Computed values

1. Al (aluminum): PBE+D3 stiffness matrix element C33 132 GPa, stiffness matrix element C44 42.4 GPa, stiffness matrix element C66 42.4 GPa [lab value: C44 28 GPa (fcc)]
2. K$_{2}$Cd(CN)$_{4}$ (potassium tetracyanocadmate) (space group Fd$\bar{3}$m): SCAN stiffness matrix element C33 23.5 GPa, stiffness matrix element C44 2.6 GPa, stiffness matrix element C66 2.6 GPa
3. C (space group Fd-3m): B3LYP stiffness matrix element C33 1107 GPa, stiffness matrix element C44 581 GPa, stiffness matrix element C66 581 GPa [lab value: C44 576 GPa (diamond, single crystal, 298 K, adiabatic)]
4. TiN (titanium mononitride): MS2 stiffness matrix element C33 639 GPa, stiffness matrix element C44 173 GPa, stiffness matrix element C66 173 GPa [lab value: C44 163 GPa (cubic)]
5. tetragonal magnesium fluoride: GGA-PBEsol stiffness matrix element C33 195 GPa, stiffness matrix element C44 51.6 GPa, stiffness matrix element C66 94.0 GPa [lab value: C33 199 GPa (tetragonal, single crystal, 298 K), C44 55.4 GPa (single crystal), C66 95.5 GPa (tetragonal, single crystal, 298 K)]
6. hcp yttrium (space group P6$_{3}$/mmc): r²SCANh stiffness matrix element C33 96.0 GPa, stiffness matrix element C44 29.7 GPa, stiffness matrix element C66 29.3 GPa [lab value: C33 76.9 GPa, C44 24.31 GPa (hcp, single crystal, 300 K), C66 24.7 GPa (hexagonal, single crystal, 298 K)]
7. perovskite KTO: optB88-vdW stiffness matrix element C33 436 GPa, stiffness matrix element C44 100 GPa, stiffness matrix element C66 100 GPa [lab value: C44 109 GPa (at room temperature)]
8. SmAlO3 (space group Pnma): GGA-PBE stiffness matrix element C33 362 GPa, stiffness matrix element C44 133 GPa, stiffness matrix element C66 141 GPa
9. rock-salt CaTe (space group Fm-3m): r²SCAN+rVV10 stiffness matrix element C33 96.4 GPa, stiffness matrix element C44 20.8 GPa, stiffness matrix element C66 20.8 GPa
10. AlAs (aluminum arsenide): r²SCANh stiffness matrix element C33 120 GPa, stiffness matrix element C44 59.6 GPa, stiffness matrix element C66 59.6 GPa [lab value: C44 57 GPa (zincblende, 298 K)]
11. Ta$_{2}$AlC MAX phase: r²SCAN stiffness matrix element C33 350 GPa, stiffness matrix element C44 162 GPa, stiffness matrix element C66 112 GPa
12. rock-salt silver(I) bromide (space group Fm$\bar{3}$m): vdW-DF3-opt2 stiffness matrix element C33 73.7 GPa, stiffness matrix element C44 6.6 GPa, stiffness matrix element C66 6.6 GPa [lab value: C44 7.24 GPa (NaCl type, single crystal, 300 K)]
13. Be4Si2O7(OH)2 (space group Cmc21): optB88-vdW stiffness matrix element C33 230 GPa, stiffness matrix element C44 92.3 GPa, stiffness matrix element C66 61.4 GPa
14. B6O (space group R-3m): r²SCANh stiffness matrix element C33 490 GPa, stiffness matrix element C44 191 GPa, stiffness matrix element C66 250 GPa
15. C15 ZrMo$_{2}$ (space group Fd$\bar{3}$m): LDA stiffness matrix element C33 278 GPa, stiffness matrix element C44 64.8 GPa, stiffness matrix element C66 64.8 GPa
16. L12 ZrRh3 (space group Pm-3m): revPBE stiffness matrix element C33 304 GPa, stiffness matrix element C44 137 GPa, stiffness matrix element C66 137 GPa